Calculated properties

Q: What does LDA give for the (11-20) surface of CrN [P63/mmc] (4.0 Å film)?
A: The density of states N(E) averaged over approximately E_F ± 0.2 eV is 0.761 states/eV per atom.

Task: estimate the HSE06+D3(BJ) result for Sb2SSe2 [R3m].
Answer: calculated maximum gap around the Fermi energy 0.515 eV and calculated occupied-unoccupied gap 0.515 eV
In the lab, Sb2SSe2 (alloy, Pnma) shows a band gap of 1.25 eV (nanostructure, optical absorption).

Task: estimate the r2SCAN+SOC result for a neutral Ta-site vacancy (V_Ta) (site 2 of 3) in Ta5HfC6 [P-3m1] (48 atoms/cell).
Answer: density of states N(E) averaged over approximately E_F ± 0.4 eV 0.270 states/eV per atom

Task: estimate the GGA-PBEsol result for Mn substituting for Si in Cu2HgSiS4 [Pmn21] (1 in 4).
Answer: M_tot per cell 3 μB and max. atomic spin moment m_s 2.837 μB

Q: What does HSE06+D3 give for a sheet of Li2SeI6 [R-3] (1 layer)?
A: The cleavage energy E_cl is 0.1 J/m².

Task: estimate the HISS result for the BiNiSe(001) surface [P213] (6.1 Å thin film).
Answer: ionization potential (IP) 5.0 eV

Q: What does r²SCAN give for the SnAuBa(11-20) surface [P63/mmc] (9.4 Å thin film)?
A: The calculated band gap E_g is 0.0 eV.

Q: What does HSE give for the (010) surface of Y3GeTe2 [C2/m] (19.0 Å film)?
A: The density of states N(E) averaged over approximately E_F ± 0.2 eV is 0.333 states/eV per atom.